γ-nitrogen, at 4 GPa by DD-PBE0 => calculated band gap 11.8 eV [measured: N2 (Pa-3): optical gap 8.5 eV (film, 6 K, VUV absorption)]
ordered AlGeTe0.75S0.25 (No. 6), same cell size and shape as Ga4Ge4Te3S by r2SCAN+D3(BJ) => calculated band gap 1.0 eV